Simulation summary

Formula; Symmetry; Case; expt.; Method; Remark; Result
Au3TaSe4; No. 215; -; -; r²SCAN; doubtful: two programs disagree under PBEsol; E_f -0.4 eV/atom
Al3B2P3As2; No. 160; -; -; r²SCAN; -; lowest optical phonon frequency at Γ (imaginary shown as negative) 70.00 cm⁻¹
NaAgLiSb; No. 186; ε_biax = +0.5% in the (0001) plane; -; HSE06; -; theoretical electronic band gap 0.4 eV
Hf2SSeTe2; Imm2; -; -; HSE06; -; volume per atom 29 Å3/atom
Ba2CaF6; No. 71; -; -; optB88-vdW; doubtful: it includes the strain energy of another functional's geometry; E_f -4.1 eV/atom
2H-ScCuO2; P63/mmc; -2% uniaxial strain along [0001]; unstrained ScCuO2 (P63/mmc): a = 3.223, c = 11.413 Å; r²SCAN; -; "a 3.240 Å; unit-cell edge length c 11.12 Å; crystallographic density Dx 4.613 g/cm³; ⟨dNN⟩ 1.878 Å; minimum first-shell distance around O 1.799 Å; maximum distance from O to its first-shell neighbors 1.799 Å"
Ga2AlB2P5; Cm; -; -; B3LYP; -; volume per atom 17 Å3/atom
C16 Zr2Ni; -; -; -; PBEsol; -; mean density of states in a window of roughly ±0.2 eV centred on EF 1.036 states/eV per atom